Computed values

formula, space group, system, method, remark, result, measured
AsPPt, "P213, no. 198", -, DFT-r2SCAN, -, net magnetization 0.0 μ_B/atom, -
cubic antiperovskite BiNSr3, -, -, DFT-r2SCAN, -, bulk modulus B0 48 GPa, -
Al2MgN4Si, "Pmn21, no. 31", -, derived from diffusion Monte Carlo on cohesion (with LDA's fixed nodes) and from the RPA on formation and cohesion (on r²SCAN's orbitals), -, RPA underestimate of E_coh 0.22 eV atom⁻¹, -
perovskite GdO3Sc, -, "U: 5, valence: 3", "r²SCAN+U, with Gd³⁺ and U = 5 eV", -, top of the occupied 4f states (r2SCAN+U) -4.9 eV; lowest-lying empty 4f level position calculated with r2SCAN + Hubbard U 7.1 eV, -
LaMoO3, "Pnma, no. 62", -, DFT-HSE06, -, ΔEf -2.7 eV atom⁻¹, -
HgTe4Zn3, "Pmn21, no. 31", "start: r²SCAN, carriers: electrons", G0W0@r²SCAN, -, "electron effective mass m* from single-shot GW along the axis of smallest mass 0.09 m₀; me* (G0W0, heaviest direction) 0.12 m₀; assured electron density-of-states effective mass (G0W0) 0.10 m₀; n-type Fermi surface complexity factor Nv*K* from G0W0 0.9; assured G₀W₀ conduction-band complexity factor 0.9", -
As2Mg2Zn, "P3m1, no. 156", (10-12) slab, DFT-r2SCAN, -, surface energy σ 0.6 J/m2, -
Tl2SnSb2Se6, P-31m, no spin, r²SCAN+rVV10, -, calculated band-gap energy 0.0 eV, -
GaLiNi2O4, "Cmmm, no. 65", -, r²SCAN+U, -, volume per atom 9 Å³ per atom, -
cadmium thiogallate (CdGa2S4), -, (100) slab, r²SCAN+rVV10, -, valence band maximum below the vacuum level 6.6 eV, -
W6Fe7, R-3m, -, DFT-r2SCAN, -, bulk modulus B0 218 GPa, -
Bi2O16SrW4, "C2/c, no. 15", -, r²SCAN+rVV10, -, modulus of rigidity 32 GPa; E-modulus 84 GPa, -
MgIn2GeN4, Pc, -, the RPA on formation and cohesion (on r²SCAN's orbitals), -, cohesive energy E_coh from ACFDT-RPA 4.02 eV atom⁻¹, -
MoN2Zr, "Pnma, no. 62", -, DFT-HSE06, -, calculated band-gap energy 0.0 eV, -
Ga2SnTe, "I-42d, no. 122", -, r²SCAN+rVV10, -, net magnetization 0.0 μ_B/atom, -
Co6GeMn5, "P-3m1, no. 164", (01-14) slab, DFT-r2SCAN, -, work function Φ 4.4 eV, -
Na2MgH4, I4/mmm, -, r²SCAN+rVV10, -, bulk modulus B0 33 GPa, -
L10-ordered IrMn, -, "double counting: fixed, bands: r2scan, kelvin: 600", "r²SCAN+DMFT at 600 K with a fixed double counting, paramagnetic", -, "DMFT-calculated electronic gap of the paramagnet 0.0 eV; DMFT long-time local moment along one axis in the paramagnetic state, maximum over sites 2.34 μ_B; maximum DMFT instantaneous local moment √⟨m_z²⟩ 2.92 μ_B", -
In2S2Te, "R3m, no. 160", -, r²SCAN+rVV10, -, bulk modulus B0 35 GPa, -
Ga2SbP, I-42d, -, DFT-HSE06, -, calculated band-gap energy 1.6 eV, -
ScTc2W, "Fm-3m, no. 225", (111) slab, DFT-r2SCAN, -, surface energy σ 2.8 J/m2, -
Hf5Te4, "I4/m, no. 87", (120) slab, r²SCAN+rVV10, -, work function Φ 3.5 eV, -
scheelite-type MoO4Sr, -, -, DFT-HSE06, -, calculated minimum direct energy gap 5.25 eV, -
BCo3LaSi, "P6/mmm, no. 191", -, DFT-r2SCAN, -, largest atom-resolved magnetic moment 0.31 μ_B; Js 0.00 T; absolute spin polarisation at the Fermi level 0.00 %; magnetic energy difference ΔE = E_other − EFM (lowest-energy other order) -7 meV per magnetic atom, -
AlO6SbSr2, "Fm-3m, no. 225", -, derived from diffusion Monte Carlo on cohesion (with LDA's fixed nodes) and from the RPA on formation and cohesion (on r²SCAN's orbitals), -, RPA underestimate of E_coh 0.27 eV atom⁻¹, -
AuPd2Ti2, "Cmcm, no. 63", -, DFT-r2SCAN, -, density 10.56 g/cm3; energy relative to competing phases 24 meV/atom; cohesive energy (E_coh) 4.78 eV atom⁻¹; total density of states (TDOS) at EF 0.70 per eV per atom, -
rutile O2Ta, "P42/mnm, no. 136", -, DFT-r2SCAN, -, volume per atom 12 Å³ per atom, O2Ta (I41/a): volume = 11.31 Å³/atom (diffraction)
AgF6Sn, "P-1, no. 2", -, derived from the RPA on the spins' coupling (on r²SCAN+U's orbitals), too small to rank the orders, RPA energy of the ferromagnetic state relative to the most stable antiparallel order 0.4 meV per magnetic atom, -
Al4CuMn3, "Pmmm, no. 47", (112) slab, DFT-r2SCAN, -, work function Φ 4.6 eV, -
CaGeTe2, "P4/mmm, no. 123", -, r²SCAN+rVV10, -, density 5.20 g/cm3; cohesive energy (E_coh) 3.74 eV atom⁻¹, -
Gd2S3-type O3Y2, -, -, "diffusion Monte Carlo on cohesion (with LDA's fixed nodes, against r²SCAN)", -, DMC correction to E_coh 0.08 eV atom⁻¹, -
KNaCdO2, C2/c, -, DFT-HSE06, -, calculated band-gap energy 2.5 eV, -